Simulation summary

HSE gives Al2Te3 (aluminum telluride) (space group I4_1md) a calculated widest gap near the Fermi level of 2.450 eV and a calculated gap between filled and empty levels of 2.450 eV. When Al2Te3 (phase not stated) is measured, the band gap is 2.4 eV.

GW (G0W0 from r2SCAN) gives BeCd2O3 (space group Cmc21) a calculated widest gap near the Fermi level of 1.927 eV and a calculated gap between filled and empty levels of 1.927 eV.

HSE predicts that CsBiNb2O7 (space group Pmc21) has a calculated widest gap near the Fermi level of 4.020 eV and a calculated gap between filled and empty levels of 4.020 eV.

HSE gives a neutral oxygen vacancy defect (site 1 of 3) in Gd2Si2O7 (gadolinium pyrosilicate) (space group C2/m) (33-atom host supercell) a calculated widest gap near the Fermi level of 5.246 eV, a calculated gap between filled and empty levels of 5.246 eV, a net spin moment of the cell of 42 μB and a largest spin moment on one atom of 6.931 μB.

GGA-PBEsol gives scandium replacing calcium in CaPbSn2O6 (space group Amm2) (16.7% Sc-doped) a calculated widest gap near the Fermi level of 1.660 eV and a calculated gap between filled and empty levels of 0.000 eV.

HSE gives RbGeO6I (space group P312) a calculated widest gap near the Fermi level of 4.615 eV and a calculated gap between filled and empty levels of 4.615 eV.

DD-r2SCANH predicts that Sr2SnO2S2 (space group C2/m) has a calculated widest gap near the Fermi level of 4.283 eV and a calculated gap between filled and empty levels of 4.283 eV.

r²SCAN gives bismuth replacing nickel in NiWO4 (nickel tungstate) (space group P2/c) (1 out of 4) (remark: not the ground state) a calculated widest gap near the Fermi level of 1.685 eV and a calculated gap between filled and empty levels of 0.000 eV. In experiments on undoped NiWO4 (wolframite, P2/c), the band gap is 2.97 eV.

HSE predicts that BaLaNO (space group Pmc2_1) has a calculated widest gap near the Fermi level of 2.035 eV and a calculated gap between filled and empty levels of 2.035 eV.

r²SCAN gives a neutral sodium vacancy defect (site 1 of 2) in Na2ScSbTe4 (space group P2/m) (32-atom host supercell) a calculated widest gap near the Fermi level of 1.208 eV and a calculated gap between filled and empty levels of 0.000 eV.

revPBE0 predicts that CuInTe2 (copper indium telluride) (space group I-42d) has a calculated widest gap near the Fermi level of 1.790 eV and a calculated gap between filled and empty levels of 1.790 eV. In experiments on CuInTe2 (I-42d), the band gap is 1.01 eV (chalcopyrite).

r²SCAN gives nitrogen replacing sulfur in a sheet of HfS2 (hafnium disulfide) (1 out of 24) a calculated widest gap near the Fermi level of 1.723 eV and a calculated gap between filled and empty levels of 0.000 eV.

HSE gives a neutral bromine vacancy defect (next to 1 Pt) in Cs2PtHgBr6 (space group I4/mmm) (30-atom host supercell) a calculated widest gap near the Fermi level of 0.413 eV, a calculated gap between filled and empty levels of 0.413 eV, a net spin moment of the cell of 1 μB and a largest spin moment on one atom of 0.364 μB.

r2SCAN0 gives a neutral tellurium vacancy defect (next to 1 Cd, 2 Hg and 1 Zn) in CdHg3Zn4Te8 (space group Pmm2) (32-atom host supercell) a calculated widest gap near the Fermi level of 1.261 eV and a calculated gap between filled and empty levels of 1.261 eV.

HSE gives CdGeN2 (cadmium germanium nitride) (space group I-42d) a calculated widest gap near the Fermi level of 2.061 eV and a calculated gap between filled and empty levels of 2.061 eV.

r2SCAN+rVV10 gives scandium replacing copper (site 2 of 2) in Cu3Nb2O8 (space group P-1) (8.33% Sc-doped) (remark: not the ground state) a calculated widest gap near the Fermi level of 0.723 eV and a calculated gap between filled and empty levels of 0.000 eV. Experimentally, Cu3Nb2O8 (P-1) has a band gap of 2.5 eV (film, 145 nm, 295 K, UV-vis absorption edge).

DFT-LDA predicts that phosphorus replacing oxygen (site 4 of 11) in Ca5Ge3O11 (space group P-1) (1 out of 22) has a calculated widest gap near the Fermi level of 2.005 eV and a calculated gap between filled and empty levels of 0.358 eV.

DD-r2SCANH gives a neutral oxygen vacancy defect (next to 1 Ni and 2 U) in β-UNiO4 (24-atom host supercell) (remark: doubtful: the moment doesn't fit the electron count, so bands are partly filled on this k-mesh) a calculated widest gap near the Fermi level of 0.569 eV, a calculated gap between filled and empty levels of 0.000 eV, a net spin moment of the cell of 6.25 μB and a largest spin moment on one atom of 1.689 μB.

HISS predicts that a two-dimensional crystal of In2PbF4 has a calculated widest gap near the Fermi level of 3.603 eV and a calculated gap between filled and empty levels of 3.603 eV.

B3PW91 predicts that a neutral selenium-on-sulfur antisite in BaLaCuS2Se (space group Cmcm) (36-atom host supercell) has a calculated widest gap near the Fermi level of 2.726 eV and a calculated gap between filled and empty levels of 2.726 eV.

GGA-PBEsol predicts that chlorine replacing selenium (next to 3 Cd and 1 Zn) in MgCd2Zn3Se6 (space group Cm) (16.7% Cl-doped) has a calculated widest gap near the Fermi level of 0.589 eV and a calculated gap between filled and empty levels of 0.000 eV.

GGA-PBEsol gives lead replacing mercury in Cd2HgTe3 (space group Cc) (1 out of 6) a calculated widest gap near the Fermi level of 0.239 eV and a calculated gap between filled and empty levels of 0.239 eV.

r2SCAN+rVV10 predicts that double perovskite Ca2AlNbO6 has a calculated widest gap near the Fermi level of 4.022 eV and a calculated gap between filled and empty levels of 4.022 eV.

HSE gives sodium replacing strontium (8-fold site) in Sr3Sc2O6 (space group I4/mmm) (1 out of 9) (remark: doubtful: a hybrid seldom loses a moment, so this one has probably kept a false state from its start) a calculated widest gap near the Fermi level of 4.186 eV, a calculated gap between filled and empty levels of 0.000 eV, a net spin moment of the cell of 0.000 μB and a largest spin moment on one atom of 0.000 μB.

r2SCAN-L predicts that cadmium replacing silver in AgAs2 (space group P2_1/c) (1 out of 8) has a calculated widest gap near the Fermi level of 0.300 eV and a calculated gap between filled and empty levels of 0.000 eV.

DFT-LDA predicts that SrP (space group P-62m) has a calculated widest gap near the Fermi level of 0.318 eV and a calculated gap between filled and empty levels of 0.318 eV.

CAM-B3LYP predicts that oxygen replacing fluorine in CaNiF6 (space group R-3) (1 out of 24) has a calculated widest gap near the Fermi level of 6.519 eV, a calculated gap between filled and empty levels of 6.519 eV, a net spin moment of the cell of 1 μB and a largest spin moment on one atom of 0.943 μB.

HSE gives Al substituting for Sn in AgSnAsTe3 (space group P21/m) (1 in 4) a calculated widest gap near the Fermi level of 0.674 eV and a calculated gap between filled and empty levels of 0.000 eV.

ωB97X predicts that Y3ScO6 (space group R-3) has a calculated widest gap near the Fermi level of 11.10 eV and a calculated gap between filled and empty levels of 11.10 eV.

HSE predicts that sulfur replacing selenium (site 4 of 6) in MgCd3Zn2Se6 (space group Cm) (1 out of 18) has a calculated widest gap near the Fermi level of 2.007 eV and a calculated gap between filled and empty levels of 2.007 eV.

rMS-RPBEl predicts that strontium replacing potassium (site 1 of 2) in K4Ta3NbO12 (space group R-3m) (1 out of 8) has a calculated widest gap near the Fermi level of 2.312 eV and a calculated gap between filled and empty levels of 0.000 eV.

TASK gives tungsten replacing yttrium in A-type yttrium oxide (space group P-3m1) (1 out of 18) (remark: doubtful) a calculated widest gap near the Fermi level of 2.856 eV. When undoped Y2O3 (Ia-3) is measured, the band gap is 5.6 eV (approximate).